Calculations on Tm<sub>5</sub>Ir<sub>4</sub>Ge<sub>10</sub> (#127) with r²SCAN yield a volume of 18.6 Å³ per atom. Calculations on C<sub>3</sub>H<sub>6</sub>N<sub>2</sub>O<sub>4</sub> (#14) with r2SCAN+rVV10 yield a volume of 8.7 Å³ per atom. Experiment gives it a volume of 9.26 Å³/atom (100 K, diffraction).